Benchmark for K4BaV2S8 (Ibam)

Volume
- calculated, r2SCAN+rVV10: 26.78 Å³/atom
- lab: 27.10 Å³/atom (153 K, diffraction)